{"formula": "TiFeRuAl", "sg": "P4/nmm", "xc": "r²SCAN", "average volume per atom [Å³ per atom]": 13.5}
{"formula": "CuPtSbSe3", "sg": "P2_1, #4", "xc": "r²SCAN", "average volume per atom [Å³ per atom]": 20.6}
{"formula": "NaFe3N", "sg": "P4mm", "xc": "r²SCAN", "average volume per atom [Å³ per atom]": 12.2}
{"formula": "BaSc2F8", "sg": "Cmmm", "xc": "r²SCAN", "average volume per atom [Å³ per atom]": 18.6}
{"formula": "Sc2Zn3Al", "sg": "R-3m, #166", "xc": "GGA-PBE", "average volume per atom [Å³ per atom]": 17.2}
{"formula": "Na3TiCl6", "sg": "P2_1/c, #14", "xc": "r2SCAN+U+rVV10", "average volume per atom [Å³ per atom]": 22.4}
{"formula": "LaOS", "sg": "I4/mmm, #139", "xc": "GGA-PBE", "average volume per atom [Å³ per atom]": 20.8, "observed": "LaOS (Cmce): volume = 19.43 Å³/atom (diffraction)"}
{"formula": "CaNiSi3", "sg": "Cmmm, #65", "xc": "r²SCAN", "average volume per atom [Å³ per atom]": 16.7}
{"formula": "Na7Fe6O13", "sg": "R-3, #148", "xc": "r2SCAN+U", "average volume per atom [Å³ per atom]": 10.9}
{"formula": "MgBe2P2", "sg": "P-3m1, #164", "xc": "HSEsol", "average volume per atom [Å³ per atom]": 14.0}
{"formula": "Mn3WO6", "sg": "R3, #146", "xc": "r2SCAN+U+rVV10", "average volume per atom [Å³ per atom]": 11.4, "observed": "Mn3WO6 (R-3): volume = 11.96 Å³/atom (diffraction)"}
{"formula": "Ca2CuFeO4", "sg": "Imma, #74", "xc": "r2SCAN+rVV10", "average volume per atom [Å³ per atom]": 13.8}